Compound & Symmetry & Case & Functional & Remark & Enthalpy of formation [eV atom⁻¹] & experiment \\
\hline
HfTi3Si4 & P21/m, No. 11 & - & r2SCAN meta-GGA & - & -0.80 & - \\
ScGaN2 & R3m, No. 160 & - & GGA-PBE & - & -0.97 & - \\
In5P3As2 & R3m, No. 160 & - & PBE+D3(BJ) & doubtful: it includes the strain energy of another functional's geometry & -0.18 & - \\
Fe5Au4Ag & Imma, No. 74 & - & GGA-PBE & - & 0.20 & - \\
HfZrO4 & P-4m2, No. 115 & - & GGA-PBE & doubtful: it includes the strain energy of another functional's geometry & -3.40 & - \\
PbSn2SSe2 & P3m1, No. 156 & - & PET-OMAD-S (machine-learned potential) & - & -0.48 & - \\
AuGaSeTe & R3m & - & GGA-PBEsol & - & -0.17 & - \\
La3Al & Pm-3m, No. 221 & - & optB88-vdW & - & -0.21 & - \\
MoWS3Se & P3m1, No. 156 & - & PBE+D3(BJ) & - & -0.89 & - \\
Bi2Os2O7 & Fd-3m, No. 227 & - & SevenNet-l3i5 (machine-learned potential) & - & -1.05 & - \\
ZnAl2 & P-3m1, No. 164 & - & PET-OMAD-S (machine-learned potential) & - & 0.01 & - \\
Pd4Pt2Si3 & Amm2, No. 38 & - & r²SCAN+rVV10 & doubtful: it includes the strain energy of another functional's geometry & -0.73 & - \\
L12 Ni3Fe & Pm-3m & - & DFT-LDA & doubtful: it includes the strain energy of another functional's geometry & -0.01 & - \\
KNaH2S2 & Pm & - & PET-OMat-S (machine-learned potential) & - & -0.73 & - \\
GaSb & Pmmn, No. 59 & - & MACE-MPA-0 (machine-learned potential) & - & 0.02 & GaSb (F-43m): formation enthalpy -41.9 kJ/mol \\
Zn2MnFe3O8 & C2/m, No. 12 & - & PBE+U & - & -1.80 & - \\
Sn2GeSiSe8 & Pmmm, No. 47 & - & PBE+D3(BJ) & doubtful: it includes the strain energy of another functional's geometry & -0.01 & - \\
Zn2Ga2O5 & P63/mmc, No. 194 & - & GGA-PBEsol & - & -1.69 & - \\
Ge2VSbTe5 & P3m1, No. 156 & - & PBE+D2 & doubtful: it includes the strain energy of another functional's geometry & -0.11 & - \\
Mo2S3Se & R3m, No. 160 & - & PBE+D3(BJ) & - & -0.92 & - \\
HgZnSe2 & P3m1 & - & r²SCAN+D3(BJ) & doubtful: it includes the strain energy of another functional's geometry & -0.50 & - \\
LiBiHfZrO6 & I-4, No. 82 & - & SevenNet-l3i5 (machine-learned potential) & - & -2.54 & - \\
Nb2O5 & P2/m, No. 10 & - & GGA-PBEsol & - & -2.71 & formation enthalpy -454 kcal/mol (high-temperature form, 298 K) \\
Au2GeS3 & Cc, No. 9 & - & SevenNet-0 (machine-learned potential) & doubtful: it relaxed to a cell whose proportions differ from the given one's by over 8% & -0.12 & - \\
AgCuIn & I4mm, No. 107 & - & MS2 & doubtful: it includes the strain energy of another functional's geometry & 0.00 & - \\
MgHgBi & F-43m, No. 216 & - & SevenNet-0 (machine-learned potential) & - & -0.06 & - \\
Tl2InBiF6 & Fm-3m, No. 225 & - & GGA-PBE & doubtful: it includes the strain energy of another functional's geometry & -1.98 & - \\
SnReSe4 & P-6m2, No. 187 & - & GGA-PBEsol & doubtful: it includes the strain energy of another functional's geometry & 0.01 & - \\
MgZnSn2O6 & R3, No. 146 & - & RPBE+D3 & doubtful: it includes the strain energy of another functional's geometry & -1.82 & - \\
SnZnSSe & P3m1, No. 156 & - & vdW-DF2 & - & -0.64 & - \\
Ge5C7 & P3m1 & - & PBEsol+SOC & doubtful: it includes the strain energy of another functional's geometry & 0.78 & - \\
MgSnO2 & Pmm2, No. 25 & Pmm2 configuration, 67% heteroatomic pairs & PBE+D3(BJ) & - & -1.82 & - \\